At the PBEsol level, La2InTe [P4/mmm] shows a mean atomic volume of 33.2 Å³/atom. At the r2SCAN level, Ce3Ni2O6 [I4/mmm] (remark: doubtful) shows a mean atomic volume of 12.9 Å³/atom. At the MS-PBEl level, O2Sc2Se [P-3m1] (-3% uniaxial deformation along [0001]) shows a mean atomic volume of 14.5 Å³/atom. According to PBEsol, Al3GaIn2N6 [P3m1] has a mean atomic volume of 12.2 Å³/atom. At the HSE06+D3 level, 2H-Se2W shows a mean atomic volume of 20.2 Å³/atom. In experiments on Se2W (P63/mmc), the volume is 20.15 Å³/atom (diffraction). According to r2SCAN, B2FeMn3 [Fmm2] has a mean atomic volume of 8.5 Å³/atom. At the optB88-vdW level, AcKSe2 [R-3m] ((0001) plane strained biaxially by -3%) shows a mean atomic volume of 33.1 Å³/atom. At the r2SCAN+rVV10 level, gamma-TeO2 [P212121] (-1.2% uniaxial strain along [100]) shows a mean atomic volume of 15.0 Å³/atom. Measurements on unstrained TeO2 (P212121) find a volume of 15.23 Å³/atom (diffraction). At the SevenNet-l3i5 (machine-learned potential) level, Al3Ni2Ru [P-3m1] shows a mean atomic volume of 12.5 Å³/atom. According to LDA, Al5As2P3 [R3m] ((0001) plane strained biaxially by +1.5%) has a mean atomic volume of 21.5 Å³/atom. According to r2SCAN+rVV10, NaLiO [Cmmm] has a mean atomic volume of 12.4 Å³/atom. According to HSE06, As2La2O2PdZn [P-4m2] ((110) plane strained biaxially by +2.4%) has a mean atomic volume of 19.4 Å³/atom. At the r2SCAN level, AlGeMn2 [I4mm] (+2% uniaxial deformation along [110]) shows a mean atomic volume of 13.5 Å³/atom. At the r2SCAN level, AgTiZn [P-6m2] shows a mean atomic volume of 15.9 Å³/atom. According to Stillinger-Weber (force field), SSe3Zn4 [P3m1] ((0001) plane strained biaxially by -1.5%) has a mean atomic volume of 21.7 Å³/atom. According to PET-OMat-S (machine-learned potential), AuMg5 [P-62m] has a mean atomic volume of 20.2 Å³/atom. According to r2SCAN, LuNaPo2 [R-3m] (+1.6% uniaxial deformation along [11-20]) has a mean atomic volume of 33.3 Å³/atom. According to LDA, Ba2GaNbO6 [Fm-3m] has a mean atomic volume of 12.7 Å³/atom. At the r2SCAN+rVV10 level, Cu3VSSe3 [R3m] shows a mean atomic volume of 20.6 Å³/atom. At the PET-OMat-S (machine-learned potential) level, Hf2WZr [P4/mmm] shows a mean atomic volume of 20.9 Å³/atom. According to GFN1-xTB (tight binding), GeN4Si2 [Fd-3m] (at 2.5 GPa) has a mean atomic volume of 9.4 Å³/atom. At the r2SCAN+D3(BJ) level, CsMnAs [P4/nmm] (remark: not the ground state; doubtful: it relaxed to a cell whose proportions differ from the given one's by over 8%) shows a mean atomic volume of 39.6 Å³/atom. According to PBEsol, full-Heusler Fe2GeTi has a mean atomic volume of 11.6 Å³/atom. At the PBEsol level, FrO4Rb2Ta [I-42m] ((001) plane strained biaxially by +2%) shows a mean atomic volume of 23.7 Å³/atom. According to r2SCAN+rVV10, BrClGe [Pnma] has a mean atomic volume of 26.7 Å³/atom. At the BEEF-vdW level, CrB-type CaSi (-3% uniaxial deformation along [100]) shows a mean atomic volume of 23.4 Å³/atom. Experiment gives unstrained CaSi (Cmcm) a volume of 24.22 Å³/atom (diffraction). At the optB86b-vdW level, LaBr3 [Cmcm] shows a mean atomic volume of 30.5 Å³/atom. Experiment gives LaBr3 (P63/m) a volume of 30.98 Å³/atom (diffraction). At the r2SCAN+SOC level, GeLa4Ru4Si3 [I4mm] (at 1.5 GPa) shows a mean atomic volume of 21.3 Å³/atom. According to PBEsol, Al2O3 [Cmc21] ((001) plane strained biaxially by +1%) has a mean atomic volume of 13.5 Å³/atom. Experimentally, unstrained Al2O3 (R-3c) has a volume of 8.53 Å³/atom (diffraction). At the rigid-ion Morse (force field) level, rutile O2Sn [P42/mnm] (-4.5% uniaxial deformation along [110]) shows a mean atomic volume of 11.6 Å³/atom. As measured, unstrained O2Sn (P42/mnm) has a volume of 11.91 Å³/atom (diffraction). At the PET-OMAD-S+D3(BJ) (machine-learned potential) level, As2KNaZn2 [P-3m1] shows a mean atomic volume of 21.9 Å³/atom. At the PET-OMAD-S (machine-learned potential) level, Cd2Mg2STe3 [Cm] (at 1 GPa) shows a mean atomic volume of 30.2 Å³/atom.